| Compound | Symmetry | Case | Functional | Remark | Result | experimental value |
|---|---|---|---|---|---|---|
| ZrAs₂O₆F₂ | P-3m1, No. 164 | -1.2% uniaxial strain parallel to [0001] | G0W0+BSE | - | ground-state direct-exciton binding energy 1.308 eV; optical gap (lowest bright exciton) 6.551 eV; n(589 nm) with excitonic effects 1.703 | - |
| Xe | Fmmm | - | G0W0+BSE | - | ground-state direct-exciton binding energy 1.747 eV; optical gap (lowest bright exciton) 7.785 eV; n(589 nm) with excitonic effects 1.449 | Xe (fcc, Fm-3m): exciton binding energy 1.02 eV (Wannier series Rydberg from n>1 states; n=1 exciton deviates, exciton series spectra); Xe (solid, Fm-3m): refractive index 1.485 (at 589 nm, 80 K) |
| TaTiLuO₆ | P-31c, No. 163 | constrained to the LaTiTaO₆ lattice | HSE06+BSE | doubtful | ground-state direct-exciton binding energy 0.788 eV; optical gap (lowest bright exciton) 4.149 eV; n(589 nm) with excitonic effects 2.286 | - |
| C₃F₅AuClN | P2₁/m, No. 11 | - | HSE06+BSE | - | ground-state direct-exciton binding energy 2.041 eV; optical gap (lowest bright exciton) 2.464 eV | - |
| C4H10N4O2 | P-1 | at 4 GPa | HSE06+BSE | - | ground-state direct-exciton binding energy 1.712 eV; optical gap (lowest bright exciton) 5.343 eV; n(589 nm) with excitonic effects 1.743 | - |
| AlAgSiS₄ | I-4, No. 82 | - | HSE06+BSE | - | ground-state direct-exciton binding energy 0.331 eV; n(589 nm) with excitonic effects 2.477 | - |
| carbon dioxide | Pbcn, No. 60 | - | HSE06+BSE | - | ground-state direct-exciton binding energy 4.556 eV; n(589 nm) with excitonic effects 1.492 | CO2 (solid, Pa-3): refractive index 1.41 (at 589 nm) |
| magnesium molybdate | C2/c, No. 15 | - | HSE06+BSE | - | ground-state direct-exciton binding energy 1.224 eV; optical gap (lowest bright exciton) 3.240 eV; n(589 nm) with excitonic effects 2.196 | MgMoO4 (C2/m): refractive index 1.84 (powder, at 589 nm, greatest principal value, grain immersion in white light) |
| C₁₀H₁₂N₂Se₄ | P-1, No. 2 | - | HSE06+BSE | - | ground-state direct-exciton binding energy 1.569 eV; optical gap (lowest bright exciton) 2.609 eV | - |
| zirconium germanate | P4/nbm, No. 125 | biaxially strained by -1% in the (001) plane | G0W0+BSE | - | ground-state direct-exciton binding energy 0.545 eV; optical gap (lowest bright exciton) 5.090 eV; n(589 nm) with excitonic effects 2.205 | - |
| Sc₆TeO₁₂ | R-3, No. 148 | at p = 12 GPa | G0W0+BSE | - | ground-state direct-exciton binding energy 0.650 eV; R(589 nm) 12.71 %; index of refraction n for 589 nm light 2.108 | - |
| silver hexafluoroantimonate | Fm-3m, No. 225 | - | HSE06+BSE | - | ground-state direct-exciton binding energy 1.400 eV | - |